| formula | space group | system | theory | remark | result | expt. |
|---|---|---|---|---|---|---|
| Ca<sub>6</sub>SnGeO<sub>2</sub> | P4/mmm | P4/mmm configuration, 67% heteroatomic pairs | PET-OMat-S (machine-learned potential) | - | volume 22 Å³ per atom | - |
| ScYAl<sub>2</sub>O<sub>6</sub> | P-3m1 | (11-20)-plane biaxial strain: +1.6%, cell clamped out of plane | DFT-PBEsol | - | hole mass (harmonic mean over directions) 1.176 m_e; energy relative to the unstrained cell 7.289 meV/atom; mean in-plane stress, positive in tension 6.641 GPa | - |
| AlSb | F-43m | - | PET-OMat-S (machine-learned potential) | - | volume 30 Å³ per atom | volume 28.86 Å³/atom (diffraction) |
| CuTe | P6<sub>3</sub>/mmc | - | r2SCAN+D3(BJ) | - | bulk modulus 86 GPa | - |
| Au | Im-3m | - | DFT-PBE | - | volume 18 Å³ per atom | Au (Fm-3m): volume 16.88 Å³/atom (293 K, diffraction) |
| HfVC | P3m1 | - | DFT-r2SCAN | - | net moment 0.2 μB per atom | - |
| anatase TiO<sub>2</sub> | I4<sub>1</sub>/amd | - | DFT-PBEsol | - | bulk modulus 192 GPa | bulk modulus 183 GPa (anatase) |
| CuBiSeCl2 | Cmcm | - | optB88-vdW | - | volume 24 Å³ per atom | - |
| Ti5MoIr6 | Pm | +0.75% biaxial strain in the (010) plane | DFT-PBEsol | - | volume 15 Å³ per atom | - |
| Cr<sub>2</sub>Br<sub>5</sub> | C2/c | - | DFT-PBE | - | energy of formation -0.7 eV per atom | - |
| Sn2CGe | P-4m2 | - | DFT-PBE | - | lowest optical phonon at the zone centre (negative if imaginary) 74.40 cm⁻¹ | - |
| ZrHfN2 | P4/mmm | on the lattice of ZrTiN2 | PET-MAD-S 1.6 (machine-learned potential) | - | elastic constant C44 90.50 GPa; Poisson's ratio (Hill average) 0.292; longitudinal speed of sound in a polycrystal 6.728 km/s; transverse speed of sound in a polycrystal 3.649 km/s; elastic Debye temperature 545.2 K | - |
| GeSc<sub>2</sub>S<sub>2</sub>Te<sub>2</sub> | R3m | - | PET-OMAD-S (machine-learned potential) | doubtful: it includes the strain energy of another functional's geometry | energy of formation -1.0 eV per atom | - |
| MoReS<sub>4</sub> | P-6m2 | - | rVV10 | - | density of states within about 0.2 eV of the Fermi level 0.563 states/eV per atom | - |
| CsBe2BO3F2 | R32 | - | DFT-PBEsol | - | calculated smallest direct gap 6.087 eV | optical gap 8.23 eV (UV absorption edge) |
| ScPb<sub>2</sub>SbS<sub>6</sub> | Fm-3m | - | PET-MAD-S 1.6 (machine-learned potential) | - | energy of formation -0.6 eV per atom | - |
| stannite Cu<sub>2</sub>CdSnTe<sub>4</sub> | - | - | mBJ | - | calculated smallest direct gap 0.353 eV | - |
| Sn<sub>3</sub>Ge<sub>4</sub>Si<sub>3</sub> | Cm | under biaxial strain of -0.8% in the (100) plane | DFT-PBE | - | volume 26 Å³ per atom | - |
| GeSnO<sub>2</sub> | P4mm | - | PBE0@PBE | - | calculated band gap 2.0 eV | - |
| Te | Pm-3m | at 3 GPa | MACE-MPA-0 (machine-learned potential) | - | volume 31 Å³ per atom | Te (P3121) at ambient pressure: volume 33.94 Å³/atom (diffraction) |
| PtCuAl<sub>3</sub> | P3m1 | under biaxial strain of -1% in the (0001) plane | DFT-r2SCAN | - | volume 15 Å³ per atom | - |
| ScSnSe<sub>2</sub>I | I-4m2 | uniaxially strained by +2% along [001] | DFT-PBE | - | energy relative to the unstrained cell 2.234 meV/atom; uniaxial stress, positive in tension 1.076 GPa | - |
| NbSSe | P-6m2 | P-6m2 order with 5% unlike pairs | PBE+D3(BJ) | - | energy of formation -1.0 eV per atom | - |
| In<sub>2</sub>GaAlO<sub>6</sub> | P-6m2 | under biaxial strain of +2% in the (0001) plane | DFT-PBEsol | - | energy relative to the unstrained cell 8.059 meV/atom; mean in-plane stress, positive in tension 5.399 GPa | - |
| InAl<sub>2</sub>Sb<sub>3</sub> | Imm2 | - | DFT-PBE | - | calculated band gap 0.6 eV | - |
| δ′-LiAl<sub>3</sub> | Pm-3m | uniaxially strained by -0.75% along [111] | CHGNet 0.3.0 (machine-learned potential) | - | volume 16 Å³ per atom | - |
| NbTa<sub>2</sub>C<sub>3</sub> | P-62m | at p = 10 GPa | WC | - | density of states within about 0.2 eV of the Fermi level 0.799 states/eV per atom | - |
| Sr<sub>4</sub>V<sub>2</sub>CO<sub>9</sub> | Imm2 | - | DFT-r2SCAN | - | calculated gap between filled and empty bands at the mesh's k-points, which can be wider than the band gap (0 if under 0.1 eV) 0.85 eV | - |
| CoPd | Pmm2 | FM | DFT-PBEsol | - | volume 13 Å³ per atom | - |
| Nb<sub>3</sub>W<sub>3</sub>Co<sub>6</sub>Cu | Cm | - | PET-OMat-S (machine-learned potential) | - | bulk modulus 219 GPa | - |
| Ge<sub>3</sub>Si | P-4m2 | - | DFT (LDA) | - | volume 22 Å³ per atom | - |
| TaWC<sub>2</sub> | C2/m | under biaxial strain of -2.25% in the (001) plane | DFT (LDA) | - | density of states within about 0.2 eV of the Fermi level 0.352 states/eV per atom; energy relative to the unstrained cell 25.71 meV/atom; mean in-plane stress, positive in tension -17.74 GPa | - |